First-principles data

Q: What does the Bethe-Salpeter equation for an X-ray absorption spectrum (on r2SCAN's bands) give for LiMoS2 (P-1) (element: S, site: S4) (remark: at one of S's 4 sites)?
A: The BSE absorption cross-section at the first S K-edge peak is 0.24 Mb.

Task: estimate the DFT (r2SCAN) result for TbZrB4 (P6/mmm).
Answer: D_calc 7.25 g/cm³, ΔE vs. competing phases -5 meV per atom and electronic density of states at the Fermi level N(EF) 0.22 per eV per atom

Q: What does DFT (r2SCAN) give for Ag2HfTe3 (C2/m)?
A: The modulus of elasticity in shear is 18 GPa and the Young's modulus is 46 GPa.

Q: What does r2SCAN+rVV10 give for Y2N(01-11) (P-3m1)?
A: The surface formation energy is 1.18 J/m².

Task: estimate the DFT (r2SCAN) result for Ho3SnN (Pm-3m) (partner: TiN(001)).
Answer: work of adhesion to the (001) face of TiN calculated with the r²SCAN meta-GGA 1.88 J/m² and Wad/W_coh on TiN(001) (r2SCAN) 0.94

Task: estimate the r2SCAN+rVV10 result for NbIBr3(031) (Immm).
Answer: surface formation energy 0.14 J/m²

Task: estimate the phonons alone in r2SCAN, at 300 K result for Pd5Al6 (P-3m1).
Answer: electronic mean free path ℓ at room temperature calculated with r²SCAN 11.8 nm

Q: What does DFT (r2SCAN) give for Au3Cd (Pm-3m)?
A: The atomic volume is 18.1 Å^3/atom.
Experiment gives Au3Cd (P4/mmm) a volume of 17.46 Å³/atom (diffraction).

Task: estimate the HSE06 with spin-orbit coupling where it matters, averaged at 300 K, over all directions result for AgAlSeS (Cc).
Answer: HSE06 mean hole effective mass mh* 1.18 m₀

Q: What does DFT (r2SCAN) give for Ba3LaO4 (C2/m)?
A: The D_calc is 6.40 g/cm³, the ΔE vs. competing phases is 25 meV per atom, the cohesive energy is 5.54 eV per atom and the electronic density of states at the Fermi level N(EF) is 0.23 per eV per atom.

Q: What does isotropic Eliashberg theory in r2SCAN give for La4P3Br (Cmmm)?
A: The isotropic Migdal–Eliashberg critical temperature is 0.0 K.

Task: estimate the r2SCAN, for the best-conducting or the mean polarisation result for Sc6Sn2O (P-3m1) (remark: above a zero of ε1 at 1.02 eV that is too damped to count).
Answer: lowest plasmon resonance energy (max-conductivity or avg. polarization) 14.29 eV

Q: What does BSE on r2SCAN give for Ag10Si4O13 (P-1)?
A: The X-ray linear dichroism (XLD) at the oxygen K edge is 1.41 Mb and the energy of the first O K-edge peak below the conduction band minimum (BSE) is -0.3 eV.

Task: estimate the Boltzmann equation in r2SCAN result for spinel cobalt chromite.
Answer: relative coherence contribution to the lattice thermal conductivity at room temperature (BTE, r2SCAN) 1.00 % and r2SCAN average phonon linewidth-to-frequency ratio at room temperature 0.5 %

Task: estimate the r2SCAN+rVV10 result for Be4Te3S (P-4m2).
Answer: modulus of elasticity in shear 47 GPa and Young's modulus 115 GPa

Task: estimate the DFT (r2SCAN) result for Co24Pt5 (I4/m).
Answer: maximum atomic magnetic moment μ_max 2.07 μB, μ0M 1.64 T, Fermi-level spin polarization magnitude 73 % and energy advantage of parallel spin alignment over the best alternative arrangement 57 meV per magnetic atom